crystal; space group; method; V/N [Å³ per atom]; lab value
DyCeTl₂Se₄; P2/m, monoclinic; r2SCAN+rVV10; 29.7; -
C₁₅H₁₃N₃O₅; P-1, triclinic; r2SCAN+rVV10; 9.1; -
Ag2Au4In3; C2/m; r²SCAN; 20.0; -
Hf3TiSb2As2; P3m1; r²SCAN; 21.0; -
Ga₃RuLa₆; P2₁/c, monoclinic; r²SCAN; 28.7; -
C22H14Cl2O; Pc; r2SCAN+rVV10; 10.5; -
SrHgSnS4; Ama2; r2SCAN+rVV10; 25.8; -
CoAc₂CaO₆; P2₁/c, monoclinic; r2SCAN+U; 13.3; -
CsPu3F9; Amm2; r²SCAN; 22.2; -
EuV₂O₉I; Pbcm, orthorhombic; r²SCAN; 13.8; volume 13.63 Å³/atom (100 K, diffraction)
Fe₂RaSe₃; Pm, monoclinic; r2SCAN+rVV10; 25.5; -
Ga₂Co₇Sc₃; R-3m, rhombohedral; r²SCAN; 13.8; -
CH₃CeO₇S; P4₃, tetragonal; r2SCAN+U; 11.0; volume 11.09 Å³/atom (296 K, diffraction)
Ni2TiGa; P63/mmc; r²SCAN; 13.0; Ni2TiGa (Fm-3m): volume 12.71 Å³/atom (diffraction)
PuAc₂Na₃Se₆; C2/m, monoclinic; r2SCAN+rVV10; 28.8; -
In₂CoLa₆N; P-1, triclinic; r²SCAN; 29.3; -